Computed values

Within r2SCAN, Sc₆AsS₅ (C2/m, #12) is found to have a shear modulus of elasticity of 60 GPa and a modulus of elasticity of 150 GPa. Li₅BiO₅ (C2/m, #12) was studied in r2SCAN, where its shear modulus of elasticity equals 57 GPa and its modulus of elasticity equals 141 GPa. In experiments on Mg3Bi2 (P-3m1), the shear modulus is 13.4 GPa (resonant ultrasound spectroscopy) and the Young's modulus is 36 GPa (by resonant ultrasound spectroscopy). Within r2SCAN, trigonal magnesium bismuthide is found to have a shear modulus of elasticity of 17 GPa and a modulus of elasticity of 45 GPa. Y2Ni5Cu5 (Pmmm) was studied in r2SCAN, where its shear modulus of elasticity equals 65 GPa and its modulus of elasticity equals 170 GPa.